First-principles data

Q: What does r2SCAN give for HfZr5N6 in P-6m2 (+2% biaxial strain in the (10-10) plane)?
A: The volume is 12.3 A^3/atom.

Q: What does GW (G0W0 from PBE) give for h-BN in P63/mmc, hexagonal?
A: The theoretical smallest valence-to-conduction band gap at the same k-point is 4.963 eV.
In the lab, BN (hexagonal (layered), P63/mmc) shows a smallest direct gap of 6.42 eV (film, 300 K, photocurrent excitation spectroscopy).

Q: What does PBE give for trigonal Te?
A: The Voigt–Reuss–Hill shear modulus is 14.74 GPa, the VRH-averaged elastic modulus E is 35.74 GPa, the C11 is 28.81 GPa, the C12 is 6.94 GPa and the C13 is 19.64 GPa.
As measured, it has a shear modulus of 15.7 GPa (291 K), a Young's modulus of 41 GPa, a C11 of 34.4 GPa (trigonal, single crystal, 298 K), a C12 of 8.6 GPa (trigonal, single crystal, constant electric field) and a C13 of 25.7 GPa (trigonal, single crystal, 298 K).

Task: estimate the r2SCAN result for Sc2InN3 in C2/m, monoclinic (ordered C2/m structure with 50% unlike-atom pairs).
Answer: lattice parameter a 16.72 angstrom, b-axis lattice constant 3.231 angstrom, c-axis lattice parameter 5.594 angstrom, volumetric mass density 5.745 g/cm³, nearest-neighbor distance averaged over all atoms 2.252 angstrom and conventional unit cell angle β 109.2 °

Q: What does PET-OMat-S+D3(BJ) (machine-learned potential) give for ZrSnS4 in P-3m1?
A: The volume is 22.2 A^3/atom.

Q: What does PBE give for Sr3VP3 in Cmce?
A: The E_form is -0.94 eV/atom.

Task: estimate the SevenNet-0 (machine-learned potential) result for Sr2PbZrO6 in Fm-3m, cubic (at a pressure of 5 GPa) (remark: without LO-TO splitting).
Answer: top zone-centre optical mode 839 cm⁻¹

Task: estimate the r2SCAN result for AlCd2 in I4/mmm, tetragonal.
Answer: volume 21.1 A^3/atom

Q: What does r2SCAN give for NbZrAlN3 in I4mm (on the lattice of NbZrCrN3)?
A: The D(E) averaged from about 0.4 eV below to about 0.4 eV above E_F is 0.280 states/eV per atom.

Q: What does PET-MAD-S 1.6+D3(BJ) (machine-learned potential) give for Al3V3N8 in R-3m, rhombohedral (remark: without LO-TO splitting)?
A: The top zone-centre optical mode is 846 cm⁻¹.

Task: estimate the r2SCAN result for SnGe2SiO8 in C2, monoclinic (remark: doubtful: it includes the strain energy of another functional's geometry).
Answer: E_form -1.95 eV/atom

Task: estimate the vdW-DF-cx result for ZrPtP2Cl2 in Pm, monoclinic (remark: doubtful: it includes the strain energy of another functional's geometry).
Answer: E_form -0.96 eV/atom

Task: estimate the PBEsol result for Si7Ge3Sn4 in Imm2, orthorhombic (ε_[010] = +1.5%, uniaxial).
Answer: volume 24.5 A^3/atom

Q: What does PBE give for EuCO3 in R3m, rhombohedral (at a pressure of 12 GPa)?
A: The maximum atom-resolved spin moment is 6.635 Bohr magnetons.

Q: What does optB88-vdW give for Ag3Na5O4 in I4/mmm, tetragonal?
A: The E_form is -1.09 eV/atom.

Q: What does PBEsol give for Ti2InC MAX phase?
A: The lattice parameter a is 3.108 angstrom, the c-axis lattice parameter is 14.03 angstrom, the volumetric mass density is 6.295 g/cm³ and the nearest-neighbor distance averaged over all atoms is 2.330 angstrom.
Measurements on Ti2InC (P63/mmc) find a = 3.13, c = 14.06 Å (MAX phase) and a density of 6.19 g/cm³ (X-ray diffraction).